First-principles data

DFT (PBE) predicts that rocksalt ErSb in Fm-3m has an a of 6.244 Å, a mass per unit volume of 7.884 g/cm³, a ⟨dNN⟩ of 3.122 Å, a d_min(Sb–first shell) of 3.122 Å and a maximum first-shell bond length around antimony of 3.122 Å. Experiment gives it a = 6.117 Å (polycrystal, powder X-ray diffraction).

MACE-MPA-0+D3(BJ) (machine-learned potential) gives MgCdZn2O4 in R3m a bulk modulus B of 117 GPa.

PET-OMAD-S (machine-learned potential) gives InGaAlAs3 in Imm2 an E_form of -0.30 eV/atom.

DFT (PBE) predicts that scheelite-type KTcO4 (at 12 GPa) has an a of 5.296 Å, a lattice parameter c of 11.77 Å, a mass per unit volume of 4.046 g/cm³, a ⟨dNN⟩ of 1.854 Å, a d_min(K–first shell) of 2.549 Å and a maximum first-shell bond length around potassium of 2.586 Å. In the lab, KTcO4 (I41/a) at ambient pressure shows a = 5.63, c = 12.867 Å (diffraction).

DFT (PBE) predicts that Ti8Si5Ge3 in C2/m (-1% biaxial strain in the (100) plane) has a maximum first-shell bond length around titanium of 3.108 Å and a strain perpendicular to the (100) plane of 1.436 %.

DFT (r2SCAN) gives hcp Tl (+0.5% biaxial strain in the (0001) plane) a density of states N(E) averaged over approximately EF ± 0.2 eV of 0.413 states/eV per atom, a Fermi velocity averaged over the Fermi surface of 11.22 10⁵ m/s, an energy relative to the unstrained structure of 0.114 meV/atom and a mean biaxial stress (tension positive) of 0.254 GPa.

r²SCAN+D3(BJ) gives YSc2InN4 in I-4m2 (+1.5% biaxial strain in the (001) plane) an energy relative to the unstrained structure of 6.323 meV/atom and a mean biaxial stress (tension positive) of 5.246 GPa.

GFN1-xTB (tight binding) gives wurtzite GaAs a V/N of 24.1 Å3/atom. Experiment gives GaAs (F-43m) a volume of 22.59 Å³/atom (diffraction).

MACE-MPA-0 (machine-learned potential) predicts that CaSrNb2O6 in Pmm2 has an E_form of -2.87 eV/atom.

PET-MAD-S 1.6 (machine-learned potential) predicts that ZrTi2Nb2N5 in R3m has a V/N of 10.6 Å3/atom.

HSE06@PBE gives Ge3Si3N8 in P-6 (-0.5% uniaxial strain along [0001]) a calculated minimum direct band gap of 4.766 eV.

GW (G₀W₀@PBEsol) gives anatase TiO2 in I41/amd a calculated E_gap of 3.62 eV. When TiO2 (I41/amd) is measured, the band gap is 3.2 eV (anatase).

MACE-MPA-0 (machine-learned potential) gives CoPtSi4 in I41/amd an E_form of -0.45 eV/atom.

PET-OMat-S+D3(BJ) (machine-learned potential) predicts that Sc2AlN3 in R3 (remark: without LO-TO splitting) has a highest optical phonon frequency at Γ of 710 cm⁻¹.

SevenNet-0 (machine-learned potential) predicts that Ta2O5 in Cmmm (-1.5% uniaxial strain along [010]) has a V/N of 14.1 Å3/atom. Measurements on unstrained Ta2O5 (Pmmm) find a volume of 12.73 Å³/atom (diffraction).

SCAN predicts that Sn3S4Se2 in P3m1 has a conduction-band effective mass of 0.36 m₀.

WC gives a sheet of AuCl (-0.5% biaxial strain in its plane) a calculated E_gap of 2.20 eV.

DFT (LDA) predicts that CsRbZrCl6 in F-43m has an E_form of -2.27 eV/atom.

DFT (LDA) gives ZnCdO2 in P4/mmm a V/N of 11.2 Å3/atom.

DFT (PBE) predicts that Cs2AgBiBr6 in P4/mmm (P4/mmm order with 67% unlike pairs) has a ΔE relative to the Fm-3m configuration of 31.90 meV/atom.

DFT (PBEsol) predicts that CaCu5-type LaNi5 in P6/mmm has a magnetization M of 0.13 Bohr magnetons per atom.

DFT (PBEsol) predicts that VAg3 in Pm-3m (+1% uniaxial strain along [111], other dimensions held) has a magnetization M of 0.89 Bohr magnetons per atom.

BLYP gives MgY2NiAg in Cmmm (+4.5% biaxial strain in the (100) plane, other dimensions held) an energy relative to the unstrained structure of 36.73 meV/atom and a mean biaxial stress (tension positive) of 5.027 GPa.

DFT (PBEsol) predicts that GaB4N3Sb2 in R3m has an E_form of 0.34 eV/atom.

PBE+D3(BJ) gives tetradymite-type Sb2SeTe2 in R-3m (+2.25% uniaxial strain along [11-20]) a mean transverse strain ε_trans of -0.746 %.

DFT (PBEsol) gives LuAgZnP2 in P3m1 (remark: doubtful) an average ε∞ of 18.54 and a n∞ (orientational average) of 4.306.

rSCAN gives L12 AuAg3 a V/N of 17.3 Å3/atom.

PET-MAD-S 1.6 (machine-learned potential) gives Ge3Si5 in P3m1 a V/N of 21.1 Å3/atom.

DFT (PBEsol) gives W2Mo3 in R-3m (at 10 GPa) a volume change of -3.359 %.

PBE0@PBE predicts that SnGeSTe in Cm (-2% uniaxial strain along [010]) has a calculated E_gap of 1.14 eV.

PBE+D3(BJ) predicts that TaWSSe3 in P3m1 has an a of 3.319 Å, a lattice parameter c of 12.55 Å, a mass per unit volume of 8.795 g/cm³, a ⟨dNN⟩ of 2.524 Å, a d_min(Ta–first shell) of 2.573 Å and a maximum first-shell bond length around tantalum of 2.576 Å.

DFT (PBE) predicts that BaSrHfZrO6 in Pmmm has a frequency of the lowest Γ-point optical mode (negative values denote imaginary frequencies) of -91.56 cm⁻¹, an average ε∞ of 4.616 and a n∞ (orientational average) of 2.148.